Simulation summary

- GdCuPb (space group No. 194): DFT (r2SCAN) total magnetic moment per atom 0.00 μB per atom
- MgCo2Mn2O8 (space group Imm2): r²SCAN+U total magnetic moment per atom 0.00 μB per atom
- Ag2GaAlTe4 (space group No. 82): hybrid DFT (HSE06) calculated band gap 1.64 eV
- PbMg8Cd15S24 (space group P1): r²SCANh heat of formation -1.10 eV/atom
- TiFe5 (space group No. 65): DFT (r2SCAN) mean atomic volume 12.1 Å3/atom
- Ga8As7P (space group No. 216), point defect V_Ga^{0}, in the gallium-rich limit: DFT (r2SCAN) E_form 3.70 eV
- Ca3Al2TiSi3O13F2 (space group No. 2): DFT (r2SCAN) shear modulus G 80 GPa, modulus of elasticity in tension 201 GPa
- Al7BN8 (space group No. 8): r²SCAN+rVV10 mean atomic volume 9.8 Å3/atom
- Y2HfO5 (space group No. 63), point defect Br_i: the study of a defect (r²SCAN, against HSE06's band edges) defect formation energy at mid-gap under the most favorable growth conditions 1.43 eV, ΔEf of the interstitial (EF at mid-gap, μ of the pure element) 0.35 eV
- Sr7W4O19 (space group No. 12), point defect Na_i: r²SCAN, against HSE06's band edges defect donor level below the conduction band edge 0.58 eV, depth of the deepest CTL from the closest band edge 0.58 eV
- Cs2Pd3Se4 (space group No. 69), point defect V_Se^{0}: DFT (r2SCAN) net magnetic moment of the vacancy supercell relative to the pristine supercell 0.00 Bohr magnetons
- Ag8ScAs7Se16 (space group No. 2): r²SCANh mean atomic volume 22.2 Å3/atom
- anti-Th3P4-type La4Sb3: r²SCANh heat of formation -1.39 eV/atom; vs lab value: formation enthalpy = -1.232 eV/atom (300 K, direct-reaction isoperibol calorimetry)
- neodymium sulfoiodide (space group No. 166): hybrid DFT (HSE06) (remark: 4f levels left out) calculated band gap 3.27 eV
- KCrO2 (space group P63/mmc): r²SCAN+U calculated band gap 3.37 eV
- Y2AuTe (space group No. 63): hybrid DFT (HSE06) calculated band gap 0.00 eV
- NaLa3GeMo3O16 (space group No. 81): DFT (r2SCAN) stabilization energy due to electron self-trapping 0.88 eV, depth of the electron polaron state below the conduction band minimum 1.84 eV
- RaNb2O6 (space group No. 55): DFT (r2SCAN) total magnetic moment per atom 0.00 μB per atom
- Pa2PtAl3 (space group No. 194), (11-20)-oriented surface: DFT (r2SCAN) specific surface energy 1.67 J m⁻²
- Ba5Sb2O2 (space group P4/mmm): DFT (r2SCAN) calculated band gap 0.64 eV
- yttrium digermanate (space group No. 12): a search for hops corrected in HSE06 (with a learned potential, which alone relaxed some or all structures) (remark: here with no correction for the supercell's size) HSE06 migration barrier of interstitial Cu along the lowest-energy path 0.381 eV
- EuZnGe (space group No. 194): r²SCAN+rVV10 stabilisation energy of non-collinear magnetic order with respect to the lowest-energy collinear order 0.0 meV per magnetic atom, frozen-geometry noncollinear (NCL) energy gain 0.0 meV per magnetic atom, noncoplanar energy gain ΔE vs. the lowest collinear or coplanar spin arrangement 0.0 meV per magnetic atom, stabilization energy of the most stable spin configuration found, collinear or not, relative to the trial's own configuration 0.0 meV per magnetic atom, resultant moment per magnetic site with spin orientations relaxed 7.02 Bohr magnetons, net magnetization μ₀M with unconstrained spin directions 1.22 T
- stumpflite (PtSb): DFT (r2SCAN) shear modulus G 34 GPa, modulus of elasticity in tension 95 GPa
- Hf4ZnN2 (space group No. 63): r²SCAN+rVV10 elongation of the Wulff polyhedron 1.09, Wulff shape flatness 1, fraction of the Wulff shape covered by the predominant {hkl} family 38 %, mean specific surface energy of the Wulff polyhedron 2.39 J m⁻², formation energy E_f of 5 nm NPs -1.009 eV/atom, equilibrium morphology sphericity 0.93